{"compound": "h-boron nitride", "space_group": "P6_3/mmc, #194", "system": "(0001) biaxial strain, ε = -3%", "experiment": "BN (hexagonal (layered), P63/mmc): smallest direct gap 6.42 eV (film, 300 K, photocurrent excitation spectroscopy)", "method": "r2SCAN+rVV10", "calculated min. direct gap [eV]": 4.401}
{"compound": "HfSnPtSe6", "space_group": "R3, #146", "method": "HSE06+D3", "calculated min. direct gap [eV]": 1.986}
{"compound": "krypton", "space_group": "Fm-3m, #225", "experiment": "Kr (solid, Fm-3m): band gap 11.6 eV (single crystal)", "method": "HSE06+D3", "calculated min. direct gap [eV]": 8.651, "structural energy difference ΔE relative to the hcp phase [meV per atom]": 0.05}
{"compound": "Cd4SeTeS2", "space_group": "Amm2, #38", "system": "(100) biaxial strain, ε = +1.6%", "method": "r2SCAN meta-GGA", "calculated min. direct gap [eV]": 0.579}
{"compound": "CaAu2GeS2Se2", "space_group": "C2", "system": "+2.4% biaxial strain in the (100) plane, other dimensions held", "method": "TASK", "calculated min. direct gap [eV]": 2.235}
{"compound": "Cu4P3S4", "space_group": "P-1, #2", "system": "-2.4% (001) biaxial strain, out-of-plane dimension fixed", "method": "B1WC", "calculated min. direct gap [eV]": 2.270}
{"compound": "cubic aluminium arsenide", "system": "(001) biaxial strain, ε = -2%", "experiment": "unstrained AlAs (zincblende, F-43m): smallest direct gap 3.03 eV (300 K, excitonic gap, photoluminescence)", "method": "GW (G₀W₀@PBE)", "calculated min. direct gap [eV]": 2.797}
{"compound": "α-N", "space_group": "Pa-3", "system": "+0.75% shear strain between [001] and [110]", "experiment": "N2 (Pa-3): optical gap 8.5 eV (film, 6 K, VUV absorption)", "method": "r2SCAN+D3(BJ)", "calculated min. direct gap [eV]": 7.865}
{"compound": "TaNO", "space_group": "C2/m, #12", "system": "[100]–[010] shear strain: +1.5%", "experiment": "unstrained TaNO (C2/m): smallest direct gap 2.59 eV (powder, optical)", "method": "HSE06 hybrid DFT", "remark": "doubtful: the k-points may have missed a band edge, or a crossing of bands", "calculated min. direct gap [eV]": 3.607}
{"compound": "C8H6Se2", "space_group": "P2_1/c, #14", "system": "cell parameters taken from C8H6S2", "method": "GW (G₀W₀@PBEsol)", "calculated min. direct gap [eV]": 3.887}
{"compound": "C4H8N2O2Te", "space_group": "P-1, #2", "method": "EV93", "calculated min. direct gap [eV]": 2.262}
{"compound": "ZnCd4S4Se", "space_group": "P1, #1", "system": "-1.5% strain along [010], no Poisson relaxation", "method": "r2SCAN meta-GGA", "calculated min. direct gap [eV]": 1.569}
{"compound": "ZrS2I2", "space_group": "P-1", "system": "+1.5% biaxial strain in the (001) plane", "method": "ωB97X", "calculated min. direct gap [eV]": 6.848}
{"compound": "RbYO2", "space_group": "R-3m, #166", "system": "[11-20]–[1-100] shear strain: +3.38%", "method": "HSE06@PBE", "calculated min. direct gap [eV]": 5.410}
{"compound": "In7GaP2As6", "space_group": "Pmm2, #25", "system": "(001) biaxial strain, ε = +1%", "method": "HSE06 hybrid DFT", "calculated min. direct gap [eV]": 0.568}
{"compound": "Cd5S4Se", "space_group": "I4/m", "system": "+2% uniaxial strain along [001]", "method": "TM", "calculated min. direct gap [eV]": 0.665}